Computed values

formula & space group & case & method & remark & result & observed \\
\hline
orthorhombic niobium tungsten oxide (NbWO$_{5}$) & Amm2, no. 38 & +2.4% biaxial (001) strain at constant perpendicular cell length & DFT-PBEsol & - & calculated bandgap 0.00 eV & - \\
Hf3ZrO8 & Amm2 & - & DFT-PBEsol & doubtful & hole conductivity effective mass (directional harmonic mean) 1.273 m_0 & - \\
3R-MoTe$_{2}$ & R3m, no. 160 & - & GW (G0W0@PBE) & - & calculated minimum direct band gap 1.392 eV & MoTe2 (P63/mmc): smallest direct gap 1.06 eV (roughly, as the A exciton's energy, at an unstated temperature, by spectroscopic ellipsometry, on exfoliated multilayer flakes) \\
MoS2 & - & sheet & DFT-PBE & - & calculated bandgap 1.63 eV & - \\
hexagonal tungsten nitride (WN) & P6$_{3}$mc, no. 186 & +2% (0001) biaxial strain & DFT-r2SCAN & - & atomic volume 12.1 Å³ per atom & unstrained WN (P-6m2): volume 10.23 Å³/atom (diffraction) \\
hexagonal palladium ruthenium silicide (PdRuSi) & P$\bar{6}$2m, no. 189 & +2% (0001) biaxial strain & DFT-PBEsol & - & cell parameter a 6.358 Å; cell parameter along the c axis 3.559 Å; ρ$_{calc}$ 9.418 g/cm3; nearest-neighbor distance averaged over all atoms 2.437 Å; smallest first-neighbour distance of ruthenium 2.387 Å; longest Ru–neighbour distance in the first coordination sphere 2.428 Å & - \\
monoclinic Mn-Fe-Co-Ni compound MnFeCo$_{2}$Ni$_{4}$ & C2/m, no. 12 & - & PET-OMat-S (machine-learned potential) & - & incompressibility 183 GPa & - \\
orthorhombic Co-Pd-Ni compound CoPd$_{2}$Ni$_{3}$ & Amm2, no. 38 & - & DFT-r2SCAN & - & magnetization M 0.83 μB per atom & - \\